Crystal	Symmetry	Case	Method	Remark	Result	experimental value
Y2In2GaN5	R-3m	-	r²SCAN	-	reciprocal of the direction-averaged inverse hole effective mass 0.675 m₀	-
orthorhombic TiO<sub>2</sub> (titanium oxide)	Pna2<sub>1</sub>, no. 33	+1% [010] uniaxial strain	r²SCAN	-	lowest optical phonon frequency at Γ (imaginary shown as negative) 22.02 1/cm; average high-frequency dielectric constant 2.986; static refractive index n(0) averaged over directions 1.728	unstrained TiO2 (P42/mnm): electronic permittivity 6.34 (average over crystal directions); unstrained TiO2 (anatase, I41/amd): refractive index 2.554 (at 589 nm)
tetragonal PbHg<sub>2</sub>MgS<sub>4</sub> (lead mercury magnesium sulfide)	I-4, no. 82	-	LDA	doubtful: it includes the strain energy of another functional's geometry	ΔH<sub>f</sub> -0.55 eV atom⁻¹	-
tetragonal CuAgSO<sub>4</sub>	I-4, no. 82	-	TASK	-	calculated band gap E<sub>g</sub> 1.15 eV	-
tetragonal MgScIrPt intermetallic	P4mm, no. 99	-	rSCAN	-	electronic DOS in a window of about ±0.2 eV centered on the Fermi energy 0.262 states/eV per atom	-
orthorhombic Nb<sub>5</sub>In<sub>3</sub> intermetallic	Cmmm, no. 65	-	PBEsol	-	electronic DOS in a window of about ±0.2 eV centered on the Fermi energy 0.630 states/eV per atom	-
orthorhombic ordered Ta<sub>0.5</sub>Nb<sub>0.5</sub>B<sub>2</sub>	Pmma, no. 51	m/n superlattice, m = 2, n = 2	r²SCAN	-	room-temperature resistivity 11.4 μΩ·cm	-
tetragonal NaInI<sub>4</sub> (sodium indium iodide)	I-4, no. 82	-	HISS+SOC	-	calculated E<sub>g</sub> (direct) 3.831 eV	-
epsilon-Ti<sub>2</sub>N	P4<sub>2</sub>/mnm, no. 136	(110) plane strained biaxially by -3%, remaining dimensions unchanged	PBEsol	-	average nearest-neighbor distance 2.007 angstrom; shortest Ti–X distance (X in the first shell) 1.993 angstrom; longest Ti bond length in the first coordination shell 2.048 angstrom	-
CsSbCl6	R-3	+1.2% biaxial strain in the (0001) plane	PBEsol	doubtful: two programs disagree under PBEsol	optical anisotropy Δn (n<sub>e</sub> − n<sub>o</sub>) 0.045	-
rhombohedral ordered GeS<sub>0.2</sub>Se<sub>0.6</sub>Te<sub>0.2</sub>	R3m, no. 160	-	r²SCAN	-	lowest optical phonon frequency at Γ (imaginary shown as negative) 35.11 1/cm	-
PbCu2O2	I41/amd	-	r²SCAN	-	ΔH<sub>f</sub> -0.70 eV atom⁻¹	-
rhombohedral As<sub>4</sub>Se<sub>2</sub>S	R-3m, no. 166	pressure: 1.5 GPa	r²SCAN+D3(BJ)	without LO-TO splitting	ω<sub>max</sub>(Γ) 292 1/cm	-
H2MgO2	Cm	-	optB86b-vdW	-	ΔH<sub>f</sub> -1.86 eV atom⁻¹	H2MgO2 (P-3m1): formation enthalpy -924.54 kJ/mol, or -1.9164 eV/atom (298.15 K)
monoclinic ordered SrBr<sub>0.75</sub>Cl<sub>1.25</sub>	Pm, no. 6	+5.4% [100]/[010] shear strain	r²SCAN	without LO-TO splitting	ω<sub>max</sub>(Γ) 203 1/cm	-
orthorhombic CsPbBr<sub>3</sub>	-	+2.4% [100] uniaxial strain	PBEsol	-	lowest optical phonon frequency at Γ (imaginary shown as negative) 18.29 1/cm; average high-frequency dielectric constant 4.047; static refractive index n(0) averaged over directions 2.012	-
monoclinic PbTiO<sub>3</sub> (lead titanium oxide)	P2<sub>1</sub>/m, no. 11	under biaxial strain of -1.5% in the (100) plane	DD-PBE0+SOC	-	calculated E<sub>g</sub> (direct) 4.169 eV	-
orthorhombic CsPS<sub>3</sub>	Immm, no. 71	-	HSE06	-	calculated band gap E<sub>g</sub> 3.10 eV	-
InGaPSb	P3m1	-3% biaxial strain in the (0001) plane, other dimensions held	PBEsol	-	calculated band gap E<sub>g</sub> 0.00 eV	-
trigonal SrAl<sub>2</sub>C<sub>2</sub> (strontium aluminum carbide)	P-3m1, no. 164	under biaxial strain of -0.5% in the (0001) plane	r²SCAN	-	strain perpendicular to the (0001) plane 0.177 %	-
tetragonal ordered SrS<sub>0.25</sub>Se<sub>0.75</sub>	P4/mmm, no. 123	-	r²SCAN+D3(BJ)	-	ε(0) 10.4	-
hexagonal ordered ScTe<sub>0.5</sub>Se<sub>0.5</sub>	P-6m2, no. 187	-	PET-OMat-S (machine-learned potential)	-	ΔH<sub>f</sub> -1.37 eV atom⁻¹	-
tetragonal BaLaRh<sub>2</sub>Ge<sub>2</sub> (barium lanthanum rhodium germanide)	P4mm, no. 99	-	r²SCAN	-	room-temperature resistivity 77.0 μΩ·cm	-
monoclinic Sr<sub>2</sub>Bi<sub>2</sub>S<sub>5</sub> (strontium bismuth sulfide)	C2/m, no. 12	-	AM05	-	ΔH<sub>f</sub> -1.12 eV atom⁻¹	-